DFT results

We ran r2SCAN on AgSbSe2 (P4/mmm) and found that its volume is 24 Å³/atom.
When BaSrZr2O6 (P4/mmm) is calculated with rigid-ion Morse (force field), the volume is 15 Å³/atom.
When Fe3Mo (Fm-3m) is calculated with SevenNet-0 (machine-learned potential), the volume is 12 Å³/atom.
When TaNbSi2C4 (P-42m) is calculated with PBEsol, the volume is 12 Å³/atom.
We ran rSCAN on BaPt5 (P6/mmm) and found that its volume is 19 Å³/atom.
When NbTiO4 (Cm) is calculated with PBEsol, the volume is 13 Å³/atom.
When ordered AlAs0.5Sb0.5 (Cm) is calculated with PBE, the volume is 27 Å³/atom.
We ran PBEsol on GaAlP2 (P3m1) and found that its volume is 20 Å³/atom.
We ran MACE-MPA-0 (machine-learned potential) on B2 FeRh (Pm-3m) and found that its volume is 14 Å³/atom. When it is measured, the volume is 13.41 Å³/atom (diffraction).
When CuAu-ordered Ga2AsP (P-4m2) is calculated with PBE, the volume is 23 Å³/atom.
We ran PET-OMat-S (machine-learned potential) on Bi2O2S (I4/mmm) and found that its volume is 18 Å³/atom.
We ran PBEsol on TlCl (Fm-3m) and found that its volume is 31 Å³/atom. Measurements on TlCl (Pm-3m) find a volume of 29.68 Å³/atom (diffraction).
We ran MACE-MPA-0 (machine-learned potential) on AlNbO4 (Cmmm) and found that its volume is 11 Å³/atom.
When BiSbSeTe2 (R3m) is calculated with PET-MAD-S 1.6+D3(BJ) (machine-learned potential), the volume is 32 Å³/atom.
We ran PBEsol on cubic CsPbBr3 (Pm-3m) and found that its volume is 40 Å³/atom. When it is measured, the volume is 40.45 Å³/atom (diffraction).
When Ca6As3BrCl2 (P31m) is calculated with PET-OMat-S (machine-learned potential), the volume is 31 Å³/atom.
When TaWMo (Fmm2) is calculated with PBEsol, the volume is 16 Å³/atom.
We ran MACE-MPA-0 (machine-learned potential) on tetragonal PbTiO3 and found that its volume is 14 Å³/atom. Experiment gives it a volume of 12.63 Å³/atom (diffraction).
When Ta2WPtSi4 (Pm) is calculated with PBE, the volume is 15 Å³/atom.
We ran PBE on Ga8P7N (Fm-3m) and found that its volume is 16 Å³/atom.
When Li2TaNbO6 (R3) is calculated with MACE-MPA-0+D3(BJ) (machine-learned potential), the volume is 11 Å³/atom.
We ran SevenNet-l3i5 (machine-learned potential) on Ag2PdSn (P21/m) and found that its volume is 18 Å³/atom.
We ran PET-MAD-S 1.6 (machine-learned potential) on PbGe2Si9C12 (P3m1) and found that its volume is 11 Å³/atom.
We ran PBE on ordered Si0.5Ge0.5O2 (P63mc) and found that its volume is 20 Å³/atom.